Computed values

Task: estimate the r2SCAN result for 2H-LiNbSe2 [P63/mmc].
Answer: average volume per atom 18.2 Å³/atom

Q: What does r2SCAN give for orthorhombic Ta2VSiC [Cmcm]?
A: The average volume per atom is 13.4 Å³/atom.

Q: What does HSE06+D3 give for triclinic (C4H5O2N3)(NH3) [P1]?
A: The average volume per atom is 9.0 Å³/atom.

Task: estimate the r2SCAN result for Ca5TlGe2 [I4/mcm].
Answer: average volume per atom 29.1 Å³/atom

Task: estimate the r2SCAN result for NiGeS [Pca21].
Answer: average volume per atom 14.8 Å³/atom

Q: What does r²SCAN+rVV10 give for KNaZrTe3 [P21]?
A: The average volume per atom is 35.9 Å³/atom.

Task: estimate the r²SCAN+rVV10 result for RbPSe2F2 [C2/c].
Answer: average volume per atom 25.5 Å³/atom

Task: estimate the r²SCAN+rVV10 result for monoclinic GeH2·NH3·H2O [P21/c].
Answer: average volume per atom 9.6 Å³/atom

Task: estimate the r2SCAN result for trigonal RbFeCoH6 [P3m1].
Answer: average volume per atom 15.8 Å³/atom

Q: What does r2SCAN give for monoclinic KN3 [C2/m]?
A: The average volume per atom is 20.3 Å³/atom.
Experiment gives KN3 (I4/mcm) a volume of 16.62 Å³/atom (diffraction).

Q: What does r2SCAN give for hexagonal CaGeB [P-6m2]?
A: The average volume per atom is 16.6 Å³/atom.

Task: estimate the r²SCAN+D4 result for triclinic Hg3TaOF5 [P1].
Answer: average volume per atom 17.9 Å³/atom

Task: estimate the r2SCAN result for CsHS2O7 [P-1].
Answer: average volume per atom 16.1 Å³/atom

Task: estimate the r2SCAN result for Nd2TiO2Se3 [Cmcm].
Answer: average volume per atom 21.3 Å³/atom

Q: What does r2SCAN give for trigonal Li2ZnW2N4 [P3m1]?
A: The average volume per atom is 9.6 Å³/atom.

Task: estimate the HSE06+D3 result for ZrI2 [P63/mmc].
Answer: average volume per atom 28.4 Å³/atom
Experiment gives ZrI2 (P21/m) a volume of 31.61 Å³/atom (diffraction).

Task: estimate the HSE06 result for orthorhombic AsO2 [Pnma].
Answer: average volume per atom 14.7 Å³/atom
In experiments on it, the volume is 13.63 Å³/atom (diffraction).

Task: estimate the r2SCAN result for trigonal NaCa2 [P-3m1].
Answer: average volume per atom 41.8 Å³/atom

Task: estimate the r2SCAN result for Mn3GeH [Pm-3m].
Answer: average volume per atom 11.4 Å³/atom

Task: estimate the r²SCAN+rVV10 result for hexagonal La3MoO6(BO3) [P63].
Answer: average volume per atom 13.0 Å³/atom

Task: estimate the r²SCAN+rVV10 result for RaIn2Sb2 [P-6m2].
Answer: average volume per atom 36.4 Å³/atom

Q: What does r2SCAN give for hexagonal ScTiN2 [P63/mmc]?
A: The average volume per atom is 10.4 Å³/atom.

Task: estimate the PBE result for rhombohedral La2SnTe [R-3m].
Answer: average volume per atom 35.3 Å³/atom

Q: What does r2SCAN give for orthorhombic La2CeO5 [Imm2] (treated as non-magnetic)?
A: The average volume per atom is 16.8 Å³/atom.